Formula  Symmetry  Case  lab value  Method  Calculated energy band gap [eV]
stannic sulfide  Fd-3m  -  SnS2 (hexagonal, P-3m1): band gap 2.3 eV  hybrid DFT (HSE06)  2.17
Na2TlPS4 (100) surface  I-42m  thickness t = 3.5 Å  -  HISS+SOC  2.92
ScRu2Ga2 (100) surface  P4/mbm  thickness t = 7.0 Å  -  DFT (r2SCAN)  0.00
Y2InSn2 (100) surface  P4/mbm  thickness t = 3.9 Å  -  DFT-PBEsol  0.00
calcium zinc oxysulfide  P6_3mc  -  band gap 4.27 eV (powder, diffuse reflectance)  HSEsol  3.83
BaLa2Se3  P-3m1  -  -  HSE12  0.00
Sc2MoO6 (001) surface  P4_2/mnm  thickness t = 13.9 Å  -  HISS  3.71
CuAg3Cd2I8  C2  -  -  hybrid DFT (HSE06)  2.80
Ta2W5  C2/m  -  -  HISS+SOC  0.00
molybdenum digermanide (0001) surface  P6_222  thickness t = 11.2 Å  bulk MoGe2 (phase not stated): band gap 0 eV (metallic, no gap)  DFT-PBEsol  0.00
MgLa2FeSe6  R-3  -  -  rMS-RPBEl  0.00
Al5P3Sb2  Imm2  -  -  evGW0@r²SCAN  1.17
HfTaNb2C4 (11-20) surface  R3m  thickness t = 7.9 Å  -  hybrid DFT (HSE06)  0.00
WRhPt (110) surface  Imm2  thickness t = 8.9 Å  -  hybrid DFT (HSE06)  0.00
CsRbLi2Br4  Imm2  -  -  DFT (r2SCAN)  4.92
CdSnWO6  P4_2nm  -  -  GAM  2.20